{"formula": "orthorhombic ZnCu2GeSe2Te2", "sg": "Fmm2", "xc": "r2SCAN", "remark": "without LO-TO splitting", "highest optical phonon frequency at Γ [cm⁻¹]": 240}
{"formula": "rhombohedral HgMg4S2Se3", "sg": "R3m", "xc": "HSE06", "softest optical mode frequency at q = 0 (negative if unstable) [cm⁻¹]": 25.70}
{"formula": "InSn", "sg": "P4/mmm", "case": "at 2 GPa", "xc": "PBEsol", "softest optical mode frequency at q = 0 (negative if unstable) [cm⁻¹]": 27.77}
{"formula": "tetragonal copper aluminum ditelluride (CuAlTe2)", "sg": "I-42d", "case": "(100) in-plane biaxial strain of +1.5%", "xc": "r²SCAN0", "theoretical Eg [eV]": 3.13, "experiment": "unstrained CuAlTe2 (I-42d): band gap 2.18 eV (single crystal, 80 K, absorption edge from transmission and reflection)"}
{"formula": "tetragonal CuSrAsF", "sg": "P4/nmm", "xc": "LDA", "theoretical Eg [eV]": 0.00}
{"formula": "hexagonal dihafnium sulfide (Hf2S)", "sg": "P6_3/mmc", "case": "(10-10) in-plane biaxial strain of -2.4%", "xc": "HSE06", "density of states N(E) averaged over approximately EF ± 0.2 eV [states/eV per atom]": 0.278, "energy difference ΔE with respect to the unstrained lattice [meV/atom]": 20.21, "mean in-plane normal stress in the tension-positive convention [GPa]": -6.808}
{"formula": "Y3Ru2Pt", "sg": "P4/mmm", "xc": "PET-OMat-S (machine-learned potential)", "formation enthalpy [eV/atom]": -0.61}
{"formula": "trigonal BiPbCsF6", "sg": "P312", "xc": "PBEsol", "bulk modulus K [GPa]": 19}
{"formula": "monoclinic Sn3CdPb2S6", "sg": "C2/m", "xc": "PBEsol", "softest optical mode frequency at q = 0 (negative if unstable) [cm⁻¹]": 15.82}
{"formula": "cubic Rh6Ti2B", "sg": "Fm-3m", "xc": "PBEsol+DMFT", "largest paramagnetic-state d-shell local moment at long times [μB]": 0.077, "max. instantaneous d moment [μB]": 1.548, "quasiparticle mass enhancement": 1.166}
{"formula": "orthorhombic Sn8AgNi", "sg": "C222", "xc": "HISS", "theoretical Eg [eV]": 0.00}
{"formula": "rhombohedral Zn4CdS3Te2", "sg": "R3m", "case": "(11-20) in-plane biaxial strain of -1.5%", "xc": "r2SCAN", "energy difference ΔE with respect to the unstrained lattice [meV/atom]": 3.633, "mean in-plane normal stress in the tension-positive convention [GPa]": -1.599}
{"formula": "hexagonal SrBaPH", "sg": "P6_3mc", "xc": "r2SCAN", "formation enthalpy [eV/atom]": -1.01}
{"formula": "RbKAuBi", "sg": "Ama2", "xc": "HSE06", "formation enthalpy [eV/atom]": -0.47}
{"formula": "tetragonal SnAl4As2Se", "sg": "I-42m", "xc": "TM", "mh* (harmonic average over directions) [m₀]": 0.374}
{"formula": "cubic ZnBe3Te4", "sg": "P-43m", "xc": "r²SCAN+D3(BJ)-ATM", "atomic volume [Å^3/atom]": 23.7}
{"formula": "K2SnGeBr6", "sg": "R3", "case": "on the lattice of Ag2SnGeBr6", "xc": "r2SCAN", "remark": "doubtful: this method may have relaxed the cell to another structure than the given one", "static relative permittivity": 27.5}
{"formula": "hexagonal BaAs", "sg": "P-6m2", "case": "at the lattice parameters of BaSb", "xc": "B3LYP", "theoretical minimum direct band gap [eV]": 1.627}
{"formula": "NbWMo2", "sg": "P4/mmm", "xc": "HSE06", "theoretical Eg [eV]": 0.00}
{"formula": "cubic Al2Pd", "sg": "Fm-3m", "case": "+3.6% (001) biaxial strain, out-of-plane dimension fixed", "xc": "MEAM (force field)", "energy difference ΔE with respect to the unstrained lattice [meV/atom]": 25.23, "mean in-plane normal stress in the tension-positive convention [GPa]": 6.548}
{"formula": "InAl4PAs4", "sg": "R3m", "case": "+1% biaxial strain in the (0001) plane", "xc": "PBEsol", "atomic volume [Å^3/atom]": 23.7}
{"formula": "tetragonal strontium orthosilicate (Sr2SiO4)", "sg": "I4/mmm", "xc": "WC", "CBM effective mass [m₀]": 0.54}
{"formula": "rhombohedral AgY2C", "sg": "R-3m", "xc": "HSE06", "density of states N(E) averaged over approximately EF ± 0.2 eV [states/eV per atom]": 0.786, "average vF [10⁵ m/s]": 3.447}
{"formula": "rhombohedral ZnYAsS", "sg": "R-3m", "xc": "HSE06+D3(BJ)", "remark": "without LO-TO splitting", "highest optical phonon frequency at Γ [cm⁻¹]": 330}